DFT results

## Pt-Zn-Al-Sn compound Pt3Zn3AlSn [Amm2, No. 38], under an applied pressure of 12 GPa
PBE results
unit cell dimension a: 4.127 Å
b: 7.122 Å
lattice constant c: 8.067 Å
ρ: 12.98 g/cm³
average distance from each atom to its closest neighbor: 2.578 Å
minimum distance from Pt to its nearest neighbors: 2.504 Å

## ruthenium oxide (RuO2) [P4_2/mnm, No. 136], under an applied pressure of 4.5 GPa
PBEsol results
calculated band gap: 0.0 eV
experiment: RuO2 (rutile, P42/mnm) at ambient pressure: band gap = 0 eV (metallic, no gap)

## GeSi2N4 [P2_1/m, No. 11], sheared by +1.5% between the [010] and [100] axes
PBE0@PBE results
calculated direct band gap: 5.896 eV

## Ge5Sn [I-4m2, No. 119]
PBE results
remark: doubtful
D(E) averaged from about 0.2 eV below to about 0.2 eV above E_F: 0.057 states/eV per atom

## copper aluminum telluride (CuAlTe2) [P3m1, No. 156], +1% (0001) biaxial strain
LDA results
strain energy E_s: 1.843 meV per atom
average of the two in-plane principal stresses (tension taken as positive): 1.175 GPa

## As5P3O12 [P1]
r2SCAN+D3(BJ) results
remark: doubtful: it includes the strain energy of another functional's geometry
formation energy from the elements: -1.5 eV per atom

## TiNiGe (titanium nickel germanide) [Pnma, No. 62], under an applied pressure of 9 GPa
PBE results
V/N: 13 A^3/atom

## Sn2GeSi3N8 [Pm, No. 6], +2.4% (001) biaxial strain
PBEsol results
strain energy E_s: 10.48 meV per atom
average of the two in-plane principal stresses (tension taken as positive): 5.670 GPa

## Cd-Au compound Cd2Au [I4/mcm, No. 140]
LDA results
ρ: 11.96 g/cm³
average distance from each atom to its closest neighbor: 2.790 Å
unit cell dimension a: 6.602 Å
lattice constant c: 5.375 Å
average of the 15 shortest interatomic distances from the Cd site: 3.221 Å

## AgAlSb4O12 [P2/m, No. 10]
PBE results
remark: doubtful
D(E) averaged from about 0.4 eV below to about 0.4 eV above E_F: 0.061 states/eV per atom

## MnTe [Fm-3m]
PBEsol results
V/N: 23 A^3/atom
experiment: MnTe (P63/mmc): volume = 25.25 Å³/atom (diffraction)

## CdZnSc4O8 [F-43m]
PBE results
directionally averaged hole effective mass (harmonic mean): 0.949 m_e

## alpha-quartz silicon dioxide
PBEsol results
E − E(P3121): 0.00 meV per atom

## BiTaTe4 [Pmn21], -0.8% biaxial strain in the (001) plane
PBE+D3(BJ) results
calculated band gap: 0.0 eV

## GeSi3O8 [Cmmm, No. 65], +1.5% (001) biaxial strain
PBEsol results
remark: doubtful
strain energy E_s: 4.707 meV per atom

## TaVSe5 (tantalum vanadium selenide) [I4mm, No. 107], under an applied pressure of 0.5 GPa
PBE results
volumetric change: -1.397 %

## AlB2-type magnesium diboride, under an applied pressure of 9 GPa
PBE results
unit cell dimension a: 3.030 Å
lattice constant c: 3.423 Å
ρ: 2.801 g/cm³
average distance from each atom to its closest neighbor: 1.982 Å
minimum distance from Mg to its nearest neighbors: 2.448 Å
maximum distance from Mg to its first-shell neighbors: 2.448 Å
experiment: MgB2 (AlB2 type, P6/mmm) at ambient pressure: a = 3.084, c = 3.522 Å; MgB2 (P6/mmm) at ambient pressure: density = 2.63 g/cm³ (X-ray density)

## HfSe2O6 [P2_1/c, No. 14]
SevenNet-l3i5 (machine-learned potential) results
formation energy from the elements: -1.7 eV per atom

## Na2TaNbO6 (sodium tantalum niobium oxide) [R-3, No. 148], -3% [0001] uniaxial strain
PBE results
unit cell dimension a: 5.592 Å
lattice constant c: 13.31 Å
ρ: 5.747 g/cm³
average distance from each atom to its closest neighbor: 2.080 Å
minimum distance from Ta to its nearest neighbors: 1.991 Å
maximum distance from Ta to its first-shell neighbors: 1.991 Å

## CdHg4S5 (cadmium mercury sulfide) [I-4m2, No. 119]
PBEsol results
V/N: 26 A^3/atom

## Ca2LaTaO6 (calcium lanthanum tantalum oxide) [Pmm2, No. 25]
PBE results
CBM effective mass: 0.60 m_e

## RbLi2Sb (rubidium lithium antimonide) [Fm-3m, No. 225]
HSEsol results
calculated band gap: 1.7 eV

## Pd2GeIn [C222, No. 21]
BLYP results
remark: doubtful: it includes the strain energy of another functional's geometry
formation energy from the elements: 0.0 eV per atom

## Al3GaO6 [R3], at 4 GPa
GW (G0W0@PBE) results
calculated direct band gap: 7.634 eV
experiment: Al3GaO6 (alloy, R-3c): band gap = 7.88 eV (film, XPS energy-loss onset)

## Nb2Mo2CN3 [P2/m, No. 10]
PBE results
D(E) averaged from about 0.2 eV below to about 0.2 eV above E_F: 0.280 states/eV per atom

## GeSi3 [P2/m, No. 10], +1% [100] uniaxial strain
PBE results
remark: without LO-TO splitting
highest phonon wavenumber at q = 0 (without LO–TO splitting): 484 cm^-1
experiment: Si0.75Ge0.25 (diamond-type random alloy, Fd-3m): highest zone-centre phonon = 502 cm⁻¹ (film, 300 K, Raman scattering)

## GaAlBi2 [P3m1]
PET-OMAD-S (machine-learned potential) results
V/N: 32 A^3/atom

## MgGe2Br6 [P-3m1, No. 164], fixed CdGe2Br6 cell
HSE06 results
calculated direct band gap: 3.126 eV

## germanium(IV) selenide (GeSe2) [P-3m1, No. 164]
rVV10 results
V/N: 24 A^3/atom

## Eu-Sr-Al-Bi compound EuSr2AlBi3 [Cmce, No. 64]
PBE+U results
largest on-site spin moment: 6.750 μ_B

## PbSi3C4 [Cm], on the lattice of SnSi3C4
r2SCAN results
directionally averaged hole effective mass (harmonic mean): 0.669 m_e

## InGaSe2 (indium gallium selenide) [P-6m2, No. 187]
PBE+D3(BJ) results
V/N: 27 A^3/atom